Task: estimate the r²SCAN result for Ge4Si3C [R3m, No. 160] (-3% equibiaxial strain in (11-20)).
Answer: cell parameter along the c axis 35.85 Å, crystallographic density Dx 4.418 g cm⁻³, mean NN distance 2.175 Å, d_min(Ge–first shell) 2.167 Å, maximum first-shell Ge–neighbour separation r_max 2.388 Å and lattice strain perpendicular to the (11-20) planes 1.758 %

Q: What does rev-vdW-DF2 give for SnZrVS6 [P3m1, No. 156]?
A: The average volume per atom is 20.9 Å^3/atom.

Q: What does DFT-LDA give for C12H12S4 [P2_1/c, No. 14] (6 GPa)?
A: The average volume per atom is 7.8 Å^3/atom.
In the lab, C12H12S4 (P21/c) at ambient pressure shows a volume of 10.66 Å³/atom (296 K, diffraction).

Q: What does HSE12s give for BAl3N2As2 [Cmm2, No. 35]?
A: The theoretical bandgap is 0.00 eV.

Q: What does GGA-PBEsol give for Sc5PdGe4 [P4/mmm, No. 123]?
A: The crystallographic density Dx is 5.728 g cm⁻³, the mean NN distance is 2.872 Å, the unit-cell parameter a is 3.102 Å, the cell parameter along the c axis is 18.73 Å and the average distance from the Ge site to its first coordination shell is 3.014 Å.

Q: What does vdW-DF2 give for L12 Ni3Al (uniaxially strained by +1.6% along [111], zero transverse strain)?
A: The DOS near EF (about ±0.2 eV) is 0.966 states/eV per atom, the ⟨vF⟩ is 2.294 10⁵ m/s, the spin polarization near the Fermi level is -45.53 %, the largest single-site spin moment (m_max) is 0.246 Bohr magnetons, the energy relative to the unstrained structure is 2.548 meV per atom and the uniaxial stress σ (positive in tension) is 4.163 GPa.
Experimentally, unstrained Ni3Al (cubic Cu3Au type (L1_2), Pm-3m) has an ordered moment of 0.075 μB (for Ni, magnetisation).

Q: What does CHGNet 0.3.0+D3(BJ) (machine-learned potential) give for CdGa4As4Se [R3m, No. 160] (uniaxial strain ε = +3% along [11-20])?
A: The average volume per atom is 23.6 Å^3/atom.

Task: estimate the GGA-PBEsol result for Pb2RuTaO6 [P4/mmm, No. 123] (+2% (110) biaxial strain, out-of-plane dimension fixed).
Answer: net spin moment 0.10 μB/atom

Task: estimate the B1WC result for CrBr2 [Cmc21] (remark: not the ground state).
Answer: theoretical bandgap 2.36 eV

Task: estimate the GGA-PBEsol result for Zn3STe2 [P1, No. 1].
Answer: enthalpy of formation -0.36 eV/atom

Q: What does vdW-DF3-opt2 give for TaV2Si6 [C222] (-1.5% biaxial strain in the (001) plane)?
A: The DOS near EF (about ±0.2 eV) is 0.513 states/eV per atom, the energy relative to the unstrained structure is 7.992 meV per atom and the average in-plane normal stress (+ tensile, − compressive) is -6.429 GPa.

Task: estimate the r²SCAN result for Ni3In [P6_3/mmc, No. 194] (uniaxial strain ε = -2.4% along [0001]).
Answer: DOS near EF (about ±0.2 eV) 0.791 states/eV per atom, spin polarization near the Fermi level -57.87 %, largest single-site spin moment (m_max) 0.307 Bohr magnetons, energy relative to the unstrained structure 5.692 meV per atom and uniaxial stress σ (positive in tension) -6.133 GPa

Task: estimate the r²SCAN result for Sc4O3 [I4/mmm] (on the lattice of Y4O3).
Answer: mean NN distance 2.376 Å and average distance from the Sc site to its first coordination shell 2.415 Å

Q: What does MACE-MPA-0 (machine-learned potential) give for BaSr2Zn3O6 [C2, No. 5]?
A: The bulk modulus B0 is 82 GPa.

Q: What does r²SCAN+rVV10 give for ordered GeS0.5Se0.5 [Pmn2_1, No. 31] (-0.8% equibiaxial strain in (010))?
A: The CBM effective mass is 0.30 mₑ.

Q: What does HSE give for CdTiO3 [Pnma, No. 62]?
A: The crystallographic density Dx is 6.346 g cm⁻³, the mean NN distance is 2.016 Å, the unit-cell parameter a is 5.411 Å, the length of lattice vector b is 7.607 Å, the cell parameter along the c axis is 5.296 Å and the ⟨d⟩ from the Cd site to its 8 NNs is 2.464 Å.
Experimentally, it has a density of 6.5 g/cm³ (orthorhombic, 298 K) and a = 5.421, b = 7.618, c = 5.305 Å (X-ray diffraction, on the paper's own axes).

Q: What does GGA-PBEsol give for MnFeAu4Ga2 [P4/mmm, No. 123] (remark: without LO-TO splitting)?
A: The top zone-centre optical mode is 199 cm⁻¹.

Q: What does HSE give for W2TiSe6 [P-6m2, No. 187] (keeping the W2TiS6 lattice)?
A: The theoretical bandgap is 0.00 eV.

Q: What does GGA-PBEsol give for Ti2V3Rh [R-3m, No. 166]?
A: The bulk modulus B0 is 188 GPa.

Q: What does mTASK give for InSbF6 [C2/m] (remark: doubtful: the cell may not be fully relaxed)?
A: The theoretical Eg^dir is 4.857 eV.

Task: estimate the HISS result for SnSe [R-3m, No. 166].
Answer: theoretical bandgap 0.33 eV
As measured, SnSe (orthorhombic, Pnma) has a band gap of 0.9 eV.

Q: What does GGA-PBEsol give for MgHg2Se3 [P-3m1, No. 164]?
A: The enthalpy of formation is -0.43 eV/atom.

Q: What does r²SCAN give for In2Ga4AlSb7 [R3m, No. 160] (+3% equibiaxial strain in (11-20))?
A: The average volume per atom is 32.1 Å^3/atom.

Task: estimate the GGA-PBEsol result for SnCu2SeS2 [C2/m, No. 12].
Answer: crystallographic density Dx 5.689 g cm⁻³, mean NN distance 2.372 Å, unit-cell parameter a 12.53 Å, length of lattice vector b 6.734 Å, cell parameter along the c axis 5.383 Å and β angle of the conventional unit cell 91.29 °

Task: estimate the GGA-PBEsol result for PdNb2O6 [C2/m, No. 12].
Answer: wavenumber of the lowest-lying optical phonon at the Brillouin zone centre (negative if imaginary) -235.5 cm⁻¹

Q: What does r²SCAN give for TaNiCo4 [F-43m, No. 216] (remark: doubtful)?
A: The average volume per atom is 11.9 Å^3/atom.

Q: What does HSE06@PBE give for a two-dimensional crystal of ordered W0.5Mo0.5S1.5Te0.5 (biaxial in-plane strain ε = +1.6%)?
A: The theoretical Eg^dir is 1.733 eV.

Q: What does GGA-PBEsol give for Sr2Mg2ZnAu3Ga4 [Cm] (remark: doubtful)?
A: The DOS near EF (about ±0.4 eV) is 0.359 states/eV per atom.

Task: estimate the MS-B86bl result for ScCrO4 [Cmcm] (remark: doubtful: it includes the strain energy of another functional's geometry).
Answer: enthalpy of formation -2.34 eV/atom

Task: estimate the r²SCAN result for LaBiFe2O6 [Pmn2_1, No. 31].
Answer: average volume per atom 12.2 Å^3/atom

Task: estimate the GGA-PBEsol result for InAl5As5Sb [Cm, No. 8] (uniaxial strain ε = +1.6% along [010]).
Answer: average volume per atom 24.9 Å^3/atom

Q: What does PET-OMat-S (machine-learned potential) give for KSc2Cl6 [P-31m, No. 162]?
A: The enthalpy of formation is -2.23 eV/atom.